Within PBEsol, AgRbCl2 (space group #129) is found to have a static dielectric constant ε0 of 13.3.
Bi2Si2O7 (space group C2/m) (at 3 GPa) was studied in r²SCAN+D3(BJ)-ATM, where its static dielectric constant ε0 equals 16.1.
Within PBEsol, Zn3BeSeTeS2 (space group #25) (remark: doubtful) is found to have a static dielectric constant ε0 of 10.0.
Mg4BrClI6 (space group Cm) was studied in r²SCAN+D3(BJ)-ATM, where its static dielectric constant ε0 equals 6.8.
Ba4Li3AgP4 (space group Imm2) was studied in PBEsol (remark: doubtful), where its static dielectric constant ε0 equals 28.0.
Within PBEsol, spinel cadmium aluminate (space group #227) is found to have a static dielectric constant ε0 of 9.4.
Within r²SCAN, calcium zinc oxysulfide (space group #186) is found to have a static dielectric constant ε0 of 10.3.
SrBa2H3O3Br3 (space group #146) (-1% strain applied along the [11-20] axis) was studied in PBEsol, where its static dielectric constant ε0 equals 9.9.
Within PBEsol, ZrRuTe (space group F-43m) (remark: doubtful) is found to have a static dielectric constant ε0 of 27.0.
Within r²SCAN, PbBiVO5 (space group P-1) (-1.5% uniaxial strain along [001]) is found to have a static dielectric constant ε0 of 21.7.
normal spinel magnesium aluminum oxide (+1% strain applied along the [110] axis) was studied in PBEsol, where its static dielectric constant ε0 equals 8.4. As measured, unstrained MgAl2O4 (Fd-3m) has a static permittivity of 8.75 (microwave dielectric measurement).
Within r²SCAN, gallium niobate (space group #12) (-0.75% isotropic strain within the (001) plane) is found to have a static dielectric constant ε0 of 14.4.
CsRbS2 (space group Pmc21) was studied in PBEsol, where its static dielectric constant ε0 equals 8.4.
Within PBEsol, ordered MgGe0.5Si0.5P2 (space group #82) (remark: doubtful) is found to have a static dielectric constant ε0 of 11.8.
Within PBEsol, n = 3 Ruddlesden–Popper Ti3Sr4O10 is found to have a static dielectric constant ε0 of 307.4. In experiments on it, the static permittivity is 76.1 (ceramic, at 2.2 GHz).
Within PBEsol, ordered YSc0.5In0.5N2 (space group #139) (remark: doubtful) is found to have a static dielectric constant ε0 of 82.6.
Within PBEsol, AgPbTeF (space group P4/nmm) (at 6 GPa) is found to have a static dielectric constant ε0 of 37.4.
Within r²SCAN, SnAlAgTe4 (space group #82) (remark: doubtful) is found to have a static dielectric constant ε0 of 11.6.
wurtzite BeO (space group P63mc) (+2% biaxial strain in the (10-10) plane) was studied in r²SCAN, where its static dielectric constant ε0 equals 7.3. In the lab, unstrained BeO (P63mc) shows a static permittivity of 6.7 (ceramic).
BeKSb (space group #187) was studied in PBEsol (remark: doubtful), where its static dielectric constant ε0 equals 10.4.
Within r²SCAN, MgCdS2 (space group P-4m2) is found to have a static dielectric constant ε0 of 7.5.
Cd2SrP2 (space group #164) was studied in PBEsol (remark: doubtful), where its static dielectric constant ε0 equals 21.3.
Within PBEsol, Sr4In6O12Te (space group I-43m) (remark: doubtful) is found to have a static dielectric constant ε0 of 9.7.
AgBC4N4 (space group P-43m) (+2.25% uniaxial strain along [111], other dimensions held) was studied in r²SCAN, where its static dielectric constant ε0 equals 3.1.